DFT results

Crystal & Space group & System & Method & Remark & Result & measured \\
\hline
K₂CaC₂O₆ & R-3m, #166 & - & PBEsol+D3 & - & harmonic average of the effective mass of holes over crystal directions 2.215 m0 & - \\
GaAl₃O₆ & R3, #146 & - & HSE06@PBE & - & calculated bandgap 6.65 eV & GaAl3O6 (alloy, R-3c): band gap 7.88 eV (film, XPS energy-loss onset) \\
zincblende GaP & F-43m, #216 & - & DFT-LDA & - & harmonic average of the effective mass of holes over crystal directions 0.198 m0 & hole mass 0.67 m_e (300 K) \\
WMo₃Se₈ & Pmm2, #25 & -3.6% biaxial strain in the (010) plane & rev-vdW-DF2 & - & V/N 19.5 Å3/atom & - \\
TaMoCuAl₅ & P4/mmm, #123 & -1% biaxial strain in the (001) plane & r2SCAN meta-GGA & - & a-axis length 3.748 angstrom; lattice constant c 8.398 angstrom; mass per unit volume 6.690 g cm⁻³; average nearest-neighbor distance 2.650 angstrom; shortest Ta–neighbor distance in the first coordination shell 2.650 angstrom; longest Ta bond length in the first coordination shell 2.907 angstrom & - \\
Cd4SSeTe2 & P3m1 & - & WC & doubtful: the gap is so narrow that the bands may be crossed or inverted & calculated bandgap 0.04 eV & - \\
L11 NiCu & R-3m & at 2 GPa & MEAM (force field) & - & V/N 11.2 Å3/atom & - \\
Ca₂SiCO₆ & R32, #155 & - & DFT (PBE) & - & a-axis length 5.264 angstrom; lattice constant c 16.98 angstrom; mass per unit volume 2.644 g cm⁻³; average nearest-neighbor distance 1.622 angstrom & - \\
GeSi2N4 & Pm & at 1.5 GPa & DFT (PBEsol) & - & harmonic average of the effective mass of holes over crystal directions 1.155 m0 & - \\
calcite-type SrCO₃ & - & -3% uniaxial strain along [1-100] & r2SCAN meta-GGA & doubtful & harmonic average of the effective mass of holes over crystal directions 2.558 m0 & - \\
HfVSi4 & Amm2 & at 10 GPa & DFT (PBE) & - & N(E) within ~0.2 eV of E_F 0.550 states/eV per atom & - \\
SbGaPAs & R3m, #160 & - & PET-MAD-S 1.6 (machine-learned potential) & - & lowest zone-center optical phonon frequency (negative if imaginary) 48.38 cm-1 & - \\